Crystal  Space group  System  Theory  Remark  Calculated energy band gap [eV]  experiment
TiNbIr₂SiGe  P3m1, #156  1/1 superlattice  MS-PBEl  -  0.00  -
Ag₄PtAu  P3̄m1, #164  3/3 superlattice  r2SCAN  -  0.00  -
CaCu2Sn2  C2/m  -  optPBE-vdW  -  0.00  -
MoPt2-type VPt₂  -  -  HSE06  -  0.00  -
Ca₂LiCdGa₆  P4̄m2, #115  1/1 superlattice  PBEsol  -  0.00  -
rock-salt MgTe  -  -  HSE06  -  1.05  MgTe (phase not stated): band gap = 3.49 eV
PbSnSe₂  -  two-dimensional (2D) nanosheet  HSE06  -  1.18  -
Mo₂NiPt  Pmm2, #25  1/1 superlattice  PBEsol  -  0.00  -
TaRhCuPt₃  R3m, #160  -  HSE06  -  0.00  -
CaBi₂O₄  C2/m, #12  -  WC  -  1.80  -
SrMg₂Cu  Cmcm, #63  -  vdW-DF-cx  -  0.00  -
Zn₂In₂As₂SeS  Pm, #6  1/1 superlattice  GW (G₀W₀@HSE06)  -  1.13  -
Sc₂ZrO  P6₃/mmc, #194  -  r2SCAN  -  0.00  -
Ag₈InSbBi₂  P4̄m2, #115  2/2 superlattice  AM05  -  0.00  -
WPtRhCo  Ama2, #40  1/1 superlattice  HSE06  -  0.00  -
AgCu₂I₄  P4̄2m, #111  -  vdW-DF3-opt2  -  0.00  -
LaAgO₂  P2/c, #13  -  r2SCAN  -  2.03  -
MnCu₄ZnInGa  P4mm, #99  2/2 superlattice  HISS  -  0.00  -
BaSrAu₃Al₄As  Pmm2, #25  1/1 superlattice  PBEsol  -  0.00  -
MnTe  Fm-3m  -  WC  not the ground state  0.00  MnTe (P63/mmc): band gap = 1.27 eV
δ-WN  P-6m2  -  MS2  -  0.00  -
Zr₂Ta₂FeCo  P42₁2, #90  1/1 superlattice  LDA (VWN)  -  0.00  -
cubic CaGeO₃ perovskite  -  -  SCAN  -  1.53  -
Sr3Pb3Sn2O2  R-3m  2 + 2 superlattice  r2SCAN+rVV10  -  0.00  -